DFT results

compound & symmetry & case & theory & remark & result & experimental value \\
\hline
K2SO4 & Pnma & - & vdW-DF3-opt2 & without LO-TO splitting & top zone-centre optical mode 1119 cm⁻¹ & highest zone-centre phonon = 1146 cm⁻¹ (powder, Raman) \\
Ba3Gd2P4S16 & Pbcn & - & r2SCAN+D4 & - & V/N 25.0 Å^3/atom & volume = 24.87 Å³/atom (293 K, diffraction) \\
NaInTe2 & I4/mcm & - & BEEF-vdW & - & V/N 32.8 Å^3/atom & volume = 31.53 Å³/atom (diffraction) \\
K2O2 & Cmce & - & BEEF-vdW & - & lattice parameter along the a axis 6.900 Å; b lattice parameter 7.144 Å; length of lattice vector c 6.583 Å & a = 6.736, b = 7.001, c = 6.479 Å (diffraction, on the paper's own axes) \\
tellurium tetrachloride & C2/c & - & r2SCAN meta-GGA & - & V/N 32.0 Å^3/atom & volume = 30.23 Å³/atom (diffraction) \\
As$_2$EuIn$_2$ & P6$_3$/mmc & - & r2SCAN meta-GGA & - & net magnetization 1.40 μB per atom & saturation moment per atom = 1.4 μB (hexagonal, single crystal, in a saturating field, 5 K, SQUID magnetisation) \\
LiV3O8 & P21/m & - & r2SCAN+D4 & - & lattice parameter along the a axis 6.615 Å; b lattice parameter 3.540 Å; length of lattice vector c 11.698 Å; lattice angle β 104.54 ° & - \\
zinc arsenide & P4$_2$/nmc & r²SCAN-relaxed geometry & G0W0 from r2SCAN, plus r2SCAN's shift by spin-orbit coupling & - & theoretical minimum direct band gap 0.49 eV & Zn3As2 (I41/acd): band gap = 1.0 eV \\